First-principles data

Formula, Space group, Case, Theory, Computed E_gap [eV], measured
V5Mo7, C2/m, "(100) surface, 6.5 Å film", HSE, 0.00, -
monoclinic CsRbK2Pt2Te4, C2, -, RS-DDH, 1.77, -
orthorhombic LiAgCuPS4, Aem2, -, PBEsol+D3(BJ), 1.65, -
(110)-oriented tetragonal MgTaRh2 surface, P4/mmm, 10.7 Å thick film, HSE, 0.00, -
(100)-oriented tetragonal Ti2TaNi2Al5 surface, P4/mbm, 8.6 Å thick film, HSE, 0.00, -
(11-20)-oriented rhombohedral ScInSe2 surface, R-3m, 9.6 Å thick film, MS2, 0.62, -
(100)-oriented orthorhombic GaAl4PAs4 surface, Imm2, 6.0 Å thick film, GGA-PBEsol, 0.26, -
YTaAl, P4/nmm, "(100) surface, 4.1 Å film", r²SCAN, 0.00, -
trigonal Ba3TaNbTiO9, P3m1, -, HSE, 0.00, -
(11-20)-oriented trigonal NiAuIn2 surface, P-3m1, 6.2 Å thick film, HISS, 0.00, -
(010)-oriented monoclinic Sb3Te2Se2 surface, C2/m, 10.7 Å thick film, optB88-vdW, 0.00, -
(100)-oriented tetragonal Li2MgTiO4 surface, I-4m2, 8.1 Å thick film, HSEsol, 4.84, -
(110)-oriented tetragonal V4MoMn5 surface, P4/mmm, 4.0 Å thick film, r2SCAN+rVV10, 0.00, -
(001)-oriented tetragonal RhCo surface, I41/amd, 12.9 Å thick film, HSE, 0.00, -
Sc2RuZn4, P4/nmm, "(100) surface, 13.4 Å film", HISS, 0.00, -
tetragonal Zr2PdSb3, P-4m2, -, HSE, 0.00, -
(11-20)-oriented rhombohedral Ba2PtAl surface, R3m, 4.4 Å thick film, HSE, 0.00, -
LaRhPtAl2, P4/nmm, "(100) surface, 8.7 Å film", r²SCAN, 0.00, -
(100)-oriented triclinic Ni2SeTe2 surface, P-1, 10.9 Å thick film, PBEsol+DMFT, 0.00, -
tetragonal YFePdSi2, I-4m2, -, DFT-LDA, 0.00, -
(010)-oriented monoclinic MgCd3SSe3 surface, Cm, 4.2 Å thick film, HSEsol, 3.29, -
(001)-oriented monoclinic Pt5Ni7 surface, C2/m, 16.4 Å thick film, HISS, 0.00, -
(100)-oriented orthorhombic Ag2GeSTe2 surface, Cmc21, 19.5 Å thick film, HSEsol, 0.97, -
orthorhombic antimony thiophosphate, C2221, -, TASK, 2.64, -
AuAgCu2, Pmmm, "(110) surface, 6.6 Å film", GGA-PBEsol, 0.00, -
tetragonal SrTiO3, I4/mcm, -, GW (G0W0@r2SCAN), 3.46, "band gap = 3.26 eV (perovskite, single crystal, 3 K, optical absorption)"
monoclinic ThPbI2Br4, Cc, -, r2SCAN+rVV10, 3.18, -
ZrNbMn2, Fm-3m, -, PBEsol+DMFT, 0.00, -
trigonal NbSn2S6, P-31m, -, HSE06+D3(BJ), 0.00, -
TaMoAs2, P-3m1, "(10-10) surface, 5.7 Å film", HSE, 0.00, -
(100)-oriented orthorhombic Pb2SnS3 surface, Immm, 8.3 Å thick film, DFT-LDA, 0.92, -
In2Ga2S3Se, -, two-dimensional crystal, HSE06@PBE, 2.67, -